Crystal	Space group	System	Functional	Result	measured
ScNbN2	R-3m	-	hybrid DFT (HSE06)	calculated Eg 0.0 eV	-
LiBaNi(AsO4)2	P1	-	r²SCAN+U	density 4.90 g/cm³	-
K2Zn2O3	P21/c	-	hybrid DFT (HSE06)	calculated Eg 3.1 eV	-
Pb3O5	Cmce	-	DFT (r2SCAN)	net magnetization 0.0 μB/atom	-
InGa2AlO6	C2/c	-	a learned potential, on slabs that it relaxed and DFT didn't	⟨γ⟩_Wulff (MLIP-relaxed slabs, not DFT-relaxed) 1.34 J/m²; surface area share of the dominant form in the equilibrium morphology (slabs relaxed by ML potential, not DFT) 28 %; flatness of the Wulff construction from slabs optimized with a machine-learned interatomic potential and not with DFT 1.11; Wulff shape elongation (MLIP-relaxed slabs, no DFT relaxation) 1.06; Wulff particle sphericity Ψ (surface slabs relaxed by a machine-learning force field, not DFT) 0.92	-
Pd5CdSe	P4/mmm	-	DFT (r2SCAN)	density 10.46 g/cm³; decomposition energy (negative if stable) -30 meV atom⁻¹; cohesive energy of the solid 3.76 eV/atom; electronic DOS g(EF) 0.34 per eV per atom	-
Mg7NiO8	Fm-3m	-	DFT (r2SCAN)	cell volume per atom 9 Å³/atom	-
LiGe3SbTe5	R3m	-	hybrid DFT (HSE06)	ΔHf -0.2 eV/atom	-
Ca2InN	Cmcm	-	DFT (r2SCAN)	shear modulus of elasticity 34 GPa; modulus of elasticity 82 GPa	-
ScTiN2	P4/mmm	-	DFT (r2SCAN)	density 4.85 g/cm³; decomposition energy (negative if stable) 37 meV atom⁻¹; cohesive energy of the solid 6.60 eV/atom; electronic DOS g(EF) 0.28 per eV per atom	-
W2C	Pbcn	(101) surface plane	DFT (r2SCAN)	workfunction 4.4 eV	W2C (phase not stated): work function = 4.58 eV (thermionic emission)
ScSbTe3	P21/m	neutral Sb vacancy, Sb-rich limit	r²SCAN+rVV10	defect formation enthalpy ΔHf 1.0 eV	-
Pd5Se4	P21/c	(10-3) surface plane	DFT (r2SCAN)	surface energy 0.6 J/m²	-
MnPt5As	P4/mmm	-	DFT (r2SCAN)	maximum atomic magnetic moment μ_max 4.20 Bohr magnetons; magnetization 0.50 T; magnitude of the spin polarization at the Fermi level 21 %; energy gain of the FM state over the most stable alternative spin configuration 20 meV per magnetic atom	saturation moment per atom = 0.5059 μB (tetragonal MgPt5As-type, powder, 1.8 K, field-dependent magnetisation)
Ca3Mn2O7	Cmc21	-	r²SCAN+U+rVV10	net magnetization 0.0 μB/atom	-
ScSbO4	P2/c	-	DFT (r2SCAN)	net magnetization 0.0 μB/atom	-